Calculated properties

WRuO4 in Cmmm by GGA-PBE -> V/N 11.1 Å³ per atom
Ni2AgSn in Fm-3m, uniaxial [111] strain of +3% by LDA -> V/N 13.9 Å³ per atom
cristobalite-like GeSe2 in I-42d, uniaxial [100] strain of -0.8% by LDA -> calculated band gap 1.25 eV; vs experiment: unstrained GeSe2 (P21/c): band gap 2.74 eV (at an unstated temperature)
VS2, 2D slab, in the unit cell of TaS2 by GGA-PBE -> EA 5.85 eV
WMo2ReS8, sheet, -2.4% biaxial strain in its plane by PET-OMAD-S (machine-learned potential) -> E(ε) − E(0) 16.25 meV/atom, mean normal membrane stress (tension positive) -4.073 N/m
L10 PtZn, (001) in-plane biaxial strain of -1% by LDA (remark: without LO-TO splitting) -> highest Γ-point phonon frequency 216 cm-1
Fe7Co4Ni3 in P4/mmm, external pressure of 4 GPa by GGA-PBEsol -> cell parameter a 2.838 Å, lattice parameter c 18.77 Å, D_calc 8.816 g cm⁻³, average distance from each atom to its closest neighbor 2.410 Å, minimum first-shell distance around Fe 2.405 Å, maximum first-shell bond length around iron 2.838 Å
WC-type WN by SevenNet-l3i5 (machine-learned potential) -> V/N 10.4 Å³ per atom; vs experiment: volume 10.23 Å³/atom (diffraction)
ordered W0.5Mo0.5O3 in P4cc by GGA-PBEsol (remark: doubtful) -> effective mass of electrons 0.24 m_e
cubic perovskite CsMgF3 by LDA+U -> calculated minimum direct band gap 6.636 eV
TiSi2O6 in C2, -3.6% [010] uniaxial strain, lateral dimensions fixed by GGA-PBE -> average distance from each atom to its closest neighbor 1.653 Å, minimum first-shell distance around Si 1.631 Å, maximum first-shell bond length around silicon 1.636 Å
MgCu2 in I4/mmm, -3% uniaxial strain along [100] by r²SCAN+rVV10 -> DOS within ~0.2 eV of E_F 0.308 states/eV per atom, mean Fermi velocity ⟨v_F⟩ 10.91 10⁵ m/s
In2GaN3 in Cc by SevenNet-0 (machine-learned potential) -> E_f -0.11 eV/atom
ScBi2AlO6 in R3 by GGA-PBE -> V/N 13.4 Å³ per atom
NiAs-type SnCu in P6_3/mmc by GGA-PBE (remark: without LO-TO splitting) -> highest Γ-point phonon frequency 220 cm-1
Ni2CuSn in F-43m by GGA-PBEsol -> V/N 13.0 Å³ per atom; vs experiment: Ni2CuSn (Fm-3m): volume 13.05 Å³/atom (diffraction)
CuAu-ordered Ga0.5Al0.5N by revTPSS -> directionally averaged hole effective mass (harmonic mean) 0.492 m_e
In5Al3P4As4 in Cm by PBE+D3(BJ) -> V/N 24.9 Å³ per atom
AgCrSe2 in R3m by GGA-PBE -> V/N 21.4 Å³ per atom; vs experiment: volume 20.74 Å³/atom (300 K, diffraction)
hexagonal ZnS by SevenNet-0 (machine-learned potential) -> wavenumber of the lowest-lying optical phonon at the Brillouin zone centre (negative if imaginary) 79.35 cm-1
In7AlP7As in Pm by r²SCAN -> cell parameter a 7.192 Å, unit-cell parameter b 4.152 Å, lattice parameter c 13.78 Å, D_calc 4.601 g cm⁻³, average distance from each atom to its closest neighbor 2.509 Å, conventional-cell β 100.0 °
Heusler AuAgZn2 by revPBE -> E_f -0.18 eV/atom
rhombohedral perovskite LaGaO3, uniaxial [0001] strain of +0.75% by LDA -> effective mass of electrons 0.47 m_e
geikielite (MgTiO3), external pressure of 10 GPa by GGA-PBEsol -> V/N 9.7 Å³ per atom; vs experiment: MgTiO3 (R-3) at ambient pressure: volume 10.25 Å³/atom (diffraction)
NiBr2, 2D slab by HSE -> calculated band gap 3.32 eV
SrCaTi2O6 in P4/mmm by GGA-PBEsol -> E_f -3.22 eV/atom
LiCrS2 in C2/m, +0.8% biaxial strain in the (001) plane by HSE -> largest on-site spin moment 2.983 μ_B; vs experiment: unstrained LiCrS2 (P-3m1): ordered moment 2.26 μB (for Cr, powder neutron diffraction)
ordered Hg0.8Zn0.2Se in I-4m2 by PET-MAD-S 1.6 (machine-learned potential) -> Hill-averaged shear modulus G_H 16.32 GPa, modulus of elasticity (Hill average) 44.06 GPa, C11 73.48 GPa, C12 28.12 GPa, C13 43.52 GPa, C33 65.14 GPa
In2CTe in R-3m, external pressure of 1 GPa by GGA-PBE -> V/N 20.7 Å³ per atom
Ru2NiAl3 in Cmmm, (001) in-plane biaxial strain of -1.5% by LDA (remark: doubtful: the average over energy may be far from the value at the Fermi level itself, and can even change the other way) -> DOS within ~0.2 eV of E_F 0.243 states/eV per atom
GeSi2O6 in C222 by LDA -> calculated band gap 4.25 eV
B2 RuTi in Pm-3m by r²SCAN -> D_calc 8.549 g cm⁻³, average distance from each atom to its closest neighbor 2.659 Å, cell parameter a 3.070 Å, ⟨d_NN⟩ (Ti site, 8-fold coordination) 2.659 Å; vs experiment: a = 3.07 Å (B2)